Computed values

Q: What does PBE give for Al3N4Y (space group Cmmm) (remark: without LO-TO splitting)?
A: The highest Γ-point phonon frequency is 724 1/cm.

Task: estimate the revPBE result for SnSi2 (space group Fm-3m) (remark: doubtful: it includes the strain energy of another functional's geometry).
Answer: E − E(P3m1) 599.6 meV per atom

Q: What does PBE give for Ba2AuGaCl8 (space group P4mm) (remark: doubtful)?
A: The electronic DOS in a window of about ±0.4 eV centered on the Fermi energy is 0.127 states/eV per atom.

Q: What does PET-OMat-S (machine-learned potential) give for CrO4VZn (space group Imma)?
A: The shear modulus (VRH average) is 69.38 GPa and the isotropic Young's modulus in the Voigt–Reuss–Hill (VRH) scheme is 182.7 GPa.

Task: estimate the r2SCAN result for bcc Ba.
Answer: incompressibility 9 GPa
When it is measured, the bulk modulus is 10.3 GPa (300 K).

Q: What does PBEsol give for zinc-blende ZnS (space group F-43m) (-1% biaxial strain in the (111) plane) (remark: doubtful)?
A: The average in-plane stress (tensile positive) is -1.806 GPa.

Q: What does PBEsol give for EuGeN2 (space group P3m1) (remark: doubtful)?
A: The electronic DOS in a window of about ±0.2 eV centered on the Fermi energy is 0.840 states/eV per atom and the spin polarization near the Fermi level is 87.88 %.

Task: estimate the vdW-DF2 result for HfN4TiZr2 (space group Imm2) (+1.5% equibiaxial strain in (001)).
Answer: electronic DOS in a window of about ±0.2 eV centered on the Fermi energy 0.328 states/eV per atom

Q: What does PBE give for N4Si2Zr (space group P21/m) (remark: doubtful: it includes the strain energy of another functional's geometry)?
A: The formation energy from the elements is -1.21 eV/atom.

Q: What does PBE give for VHfTaC3 (space group P-3m1) (P-3m1 order with 33% unlike pairs)?
A: The V/N is 11.0 Å^3/atom.

Task: estimate the PBEsol result for NaH2OCl (space group Cmcm).
Answer: formation energy from the elements -1.40 eV/atom

Task: estimate the PBEsol result for Zr2NbN3 (space group P-3m1) (+3.6% biaxial strain in the (11-20) plane).
Answer: electronic DOS in a window of about ±0.2 eV centered on the Fermi energy 0.398 states/eV per atom

Q: What does MACE-MPA-0 (machine-learned potential) give for AgLuO12V4 (space group P-1) (+1% (001) biaxial strain, out-of-plane dimension fixed)?
A: The ΔE vs. the undeformed cell is 1.613 meV per atom and the average in-plane stress (tensile positive) is 1.600 GPa.

Task: estimate the PET-OMAD-S+D3(BJ) (machine-learned potential) result for AsClMg2 (space group R3m) (remark: doubtful: it relaxed to a cell whose proportions differ from the given one's by over 8%).
Answer: V/N 24.2 Å^3/atom

Q: What does WC give for As2Nb4O (space group P-6m2)?
A: The formation energy from the elements is -0.75 eV/atom.

Q: What does PW91 give for an atomically thin sheet of GaSe (uniaxially strained by -1% along a shortest lattice vector)?
A: The ionization energy is 5.89 eV.

Q: What does PET-OMAD-S (machine-learned potential) give for CGe3Si3Sn (space group Pmm2)?
A: The lowest zone-centre optic mode frequency (negative when imaginary) is 86.54 1/cm.

Task: estimate the AM05 result for Ba2BiO6Ta (space group Amm2) (at the lattice parameters of Pb2BiTaO6).
Answer: calculated direct band gap 1.029 eV
Experiment gives Ba2BiO6Ta (R-3) a band gap of 3.2 eV (film, 40 nm, optical absorption).

Q: What does PBE give for MgSnSeTe (space group R3m)?
A: The V/N is 27.3 Å^3/atom.

Q: What does PET-OMAD-S (machine-learned potential) give for HfSb2Se2Sr (space group P4mm)?
A: The V/N is 25.1 Å^3/atom.

Q: What does PBEsol give for Co4NiSi10 (space group I4/m)?
A: The V/N is 12.5 Å^3/atom.

Q: What does rigid-ion Morse (force field) give for GeO4Si (space group Cmmm) (+1.5% equibiaxial strain in (001))?
A: The ΔE vs. the undeformed cell is 5.485 meV per atom and the average in-plane stress (tensile positive) is 6.355 GPa.

Task: estimate the LAK result for D022 Ga3Ta.
Answer: electronic DOS in a window of about ±0.2 eV centered on the Fermi energy 0.146 states/eV per atom

Task: estimate the PBE result for Zr5C3Si2 (space group R-3m) (at 12 GPa) (remark: doubtful: the average over energy may be far from the value at the Fermi level itself, and can even change the other way).
Answer: electronic DOS in a window of about ±0.2 eV centered on the Fermi energy 0.277 states/eV per atom

Task: estimate the PBEsol result for Ge2TiZr (space group Pmma) (-2% equibiaxial strain in (001)).
Answer: V/N 16.9 Å^3/atom

Q: What does PBE+D3(BJ) give for Janus PtSSe (space group P3m1) (+2.4% biaxial strain in the (0001) plane, other dimensions held) (remark: doubtful)?
A: The electronic DOS in a window of about ±0.2 eV centered on the Fermi energy is 0.161 states/eV per atom.

Q: What does GFN1-xTB (tight binding) give for WMoS4 (space group P-6m2) (+2% uniaxial strain along [11-20]) (remark: doubtful: it relaxed to a cell whose proportions differ from the given one's by over 8%)?
A: The ΔE vs. the undeformed cell is 3.375 meV per atom and the stress along the uniaxial loading direction (positive for tension) is 3.061 GPa.

Task: estimate the rev-vdW-DF2 result for ScGe2SbTe5 (space group P3m1) (+0.8% uniaxial strain along [1-100]).
Answer: ⟨ε⊥⟩ -0.219 %

Task: estimate the PBEsol+D3(BJ) result for an atomically thin sheet of S2Sn (strained +1.5% along both in-plane axes).
Answer: directionally averaged hole effective mass (harmonic mean) 0.453 m_0, ΔE vs. the undeformed cell 4.792 meV per atom and average in-plane stress (tensile positive) 1.285 N/m

Q: What does PBEsol give for an atomically thin sheet of BrLi (strained +1.6% along both in-plane axes) (remark: without LO-TO splitting)?
A: The highest Γ-point phonon frequency is 328 1/cm.

Task: estimate the PBEsol result for Ga4Al2P5Sb (space group Cm).
Answer: directionally averaged hole effective mass (harmonic mean) 0.202 m_0

Q: What does PBE+U give for Cu2Mn5NdO12 (space group Immm)?
A: The length of lattice vector a is 7.411 angstrom, the lattice parameter b is 7.489 angstrom and the unit-cell parameter c is 7.569 angstrom.